Calculated properties

TiTa2VS8 in P2/m
functional: r2SCAN+D3(BJ)
volume: 19 Å³ per atom

half-Heusler TiPtGe, under uniaxial strain of +1.5% in the [110] direction
functional: LDA
volume: 17 Å³ per atom

La2Zn6SiGe in Amm2
functional: PET-OMat-S (machine-learned potential)
volume: 19 Å³ per atom

GaAl3As4 in R3m
functional: PBEsol
volume: 23 Å³ per atom

VIrCoGa in F-43m
functional: N12
volume: 13 Å³ per atom

MgZnPt6 in Fm-3m, -2.4% isotropic strain within the (111) plane
functional: HSE06
volume: 14 Å³ per atom

Ni3Te4 in C2/m
functional: PBEsol
volume: 19 Å³ per atom

cubic perovskite LaScO3
functional: PET-OMat-S (machine-learned potential)
volume: 14 Å³ per atom
experiment: LaScO3 (Pnma): volume = 13.31 Å³/atom (diffraction)

Na2Hg2CaBi2 in R-3m, +2% isotropic strain within the (0001) plane
functional: MACE-MPA-0 (machine-learned potential)
volume: 32 Å³ per atom

In3Ag2Co2Sb3 in P3m1, -2.4% uniaxial strain along [1-100]
functional: PET-OMat-S (machine-learned potential)
volume: 22 Å³ per atom

TiMnCoSn in F-43m
functional: LDA
volume: 13 Å³ per atom

cubic perovskite BaVO3
functional: LDA+U
volume: 12 Å³ per atom

Hf2GaC in R3m, at 2 GPa
functional: PET-OMat-S (machine-learned potential)
volume: 16 Å³ per atom

SnGe11Si2 in R3m, under 2 GPa
functional: PBEsol
volume: 23 Å³ per atom

WSnO4 in Pnna
functional: PBEsol
volume: 14 Å³ per atom
experiment: volume = 13.65 Å³/atom (diffraction)

Co in Pm-3n
functional: HSE06
volume: 12 Å³ per atom
experiment: Co (Fm-3m): volume = 11.17 Å³/atom (diffraction)

CdS in P3m1
functional: LDA
volume: 24 Å³ per atom
experiment: CdS (F-43m): volume = 24.81 Å³/atom (diffraction)

Ta3HfO8 in I4/mmm
functional: MACE-MPA-0 (machine-learned potential)
volume: 11 Å³ per atom

Ti2SnMoS8 in Pmm2
functional: rev-vdW-DF2
volume: 20 Å³ per atom

hexagonal FeGe in P6/mmm, +1.5% uniaxial strain along [0001]
functional: MACE-MPA-0 (machine-learned potential)
volume: 14 Å³ per atom
experiment: unstrained FeGe (P213): volume = 12.89 Å³/atom (diffraction)

Zr2GeC MAX phase
functional: r2SCAN
volume: 17 Å³ per atom

LaRuGe in P4/nmm
functional: r2SCAN
volume: 22 Å³ per atom

GeSe in F-43m
functional: LDA
volume: 29 Å³ per atom
experiment: GeSe (Pnma): volume = 22.91 Å³/atom (diffraction)

Ca2V2S3O3 in Fmm2
functional: PBEsol
remark: not the ground state
volume: 15 Å³ per atom